First-principles data

La1 O1 Sc1 Se2 (P4/nmm, #129) was studied in MACE-MPA-0 (machine-learned potential), where its V/N equals 22 Å3/atom.
Al5 Co1 Ni4 (P3m1, #156) (at 2 GPa) was studied in r2SCAN+rVV10, where its magnetic moment per atom equals 0.2 μB/atom.
rock salt YSe was studied in SOGGA11 (remark: without LO-TO splitting), where its top zone-centre optical mode equals 208 cm^-1.
Within DFT (r2SCAN), Mg3CdZn3O7 (R3m) is found to have a lattice parameter a of 3.260 Å, a unit-cell parameter c of 56.70 Å, a volumetric mass density of 4.710 g/cm³ and an average nearest-neighbor distance of 1.979 Å.
rock-salt CdS (Fm-3m) (-4.5% biaxial strain in the (110) plane) was studied in hybrid DFT (HSE06), where its V/N equals 19 Å3/atom. Experimentally, unstrained CdS (F-43m) has a volume of 24.81 Å³/atom (diffraction).
Ca3 Mo2 O7 (I4/mmm, #139) was studied in DFT (PBEsol), where its enthalpy of formation equals -2.5 eV/atom.
Within DFT (r2SCAN), Cs2H2Te (C2/c) is found to have an enthalpy of formation of -0.8 eV/atom.
Within DFT (PBEsol), S2 Sn1 Zn1 (P-3m1, #164) is found to have an elastic modulus C44 of 31.00 GPa, a νH of 0.322, a longitudinal sound velocity vl (polycrystalline) of 4.589 km s⁻¹, a vt (polycrystal) of 2.350 km s⁻¹ and a θD^el of 290.0 K.
Co1 Ir1 Sc6 (I4/mmm, #139) was studied in PET-OMat-S (machine-learned potential), where its V/N equals 21 Å3/atom.
Pt1 Se4 Ta1 (P2/m, #10) was studied in rev-vdW-DF2, where its V/N equals 23 Å3/atom.
Within hybrid DFT (HSE06), Ag1 P1 Ru1 (F-43m, #216) is found to have an electronic DOS in a window of about ±0.2 eV centered on the Fermi energy of 0.406 states/eV per atom and a ⟨vF⟩ of 7.421 10⁵ m/s.
Within DFT (r2SCAN), Co2 Pt3 (R-3m, #166) (on the lattice of Ir2Pt3) is found to have a magnetic moment per atom of 1.0 μB/atom.
Within DFT (r2SCAN), Al1 As1 Ga4 P4 (Imm2, #44) is found to have an enthalpy of formation of -0.5 eV/atom.
Within DFT (PBEsol), Al4 Gd1 In2 Y1 (P4/mmm, #123) is found to have a vt (polycrystal) of 3.077 km s⁻¹ and a θD^el of 369.0 K.
Ag1 Cr1 I6 Rb2 (P-3m1, #164) (spins alternating (0001) planes) was studied in DFT (r2SCAN), where its V/N equals 41 Å3/atom.
stillwellite-type PbBPO5 was studied in DFT (PBEsol), where its V/N equals 12 Å3/atom. Measurements on it find a volume of 11.55 Å³/atom (diffraction).
Within PBE0, high-temperature hexagonal BaAl2O4 (+2.4% biaxial strain in the (0001) plane) is found to have a computed smallest direct gap of 6.252 eV. Measurements on unstrained BaAl2O4 (P63) find a band gap of 5.8 eV (approximate).
RhNiAl2 (Pmma) was studied in DFT (PBEsol), where its enthalpy of formation equals -0.9 eV/atom.
Within hybrid DFT (HSE06), Ca2 Pt3 Rh1 (R-3m, #166) is found to have a V/N of 18 Å3/atom.
In4Sb3PS4 (Cm) was studied in PET-OMat-S (machine-learned potential) (remark: doubtful: it relaxed to a cell whose proportions differ from the given one's by over 8%), where its V/N equals 28 Å3/atom.
Within DFT (PBEsol), R-phase NiTi (P-3, #147) (+1% uniaxial strain along [0001], other dimensions held) is found to have an electronic DOS in a window of about ±0.4 eV centered on the Fermi energy of 1.188 states/eV per atom, a strain energy of 0.861 meV atom⁻¹ and a uniaxial stress (+ tensile, − compressive) of 2.022 GPa.
Within hybrid DFT (HSE06), Fe2 Pd2 Pt3 (C2/m, #12) (spins parallel) is found to have a largest atomic spin magnetic moment of 3.530 Bohr magnetons.
Within DFT (r2SCAN), AgC5N6H3 (P21/c, #14) (+2.4% uniaxial strain along [001], other dimensions held) is found to have an average nearest-neighbor distance of 1.291 Å, a minimum distance from H to its nearest neighbors of 1.082 Å and a maximum distance from H to its first-shell neighbors of 1.085 Å.
Within DFT (r2SCAN), Ag5 Y1 (C2/m, #12) is found to have a θD^el of 179.8 K.